Simulation summary

When MoWS2Se2 (alloy, P63/mmc) is measured, the optical gap is 1.74 eV (nanostructure, UV-Vis absorbance).
Task: estimate the HSE06 result for a neutral Se-on-S antisite defect in MoWS<sub>2</sub>Se<sub>2</sub> (No. 187) (24-site supercell).
Answer: calculated largest spacing between adjacent energy levels near the Fermi level 1.141 eV and calculated E<sub>LUMO</sub> − E<sub>HOMO</sub> 1.141 eV

Q: What does HSE06@PBE give for HfZr3O8 (Pmm2)?
A: The calculated largest spacing between adjacent energy levels near the Fermi level is 6.179 eV and the calculated E<sub>LUMO</sub> − E<sub>HOMO</sub> is 6.179 eV.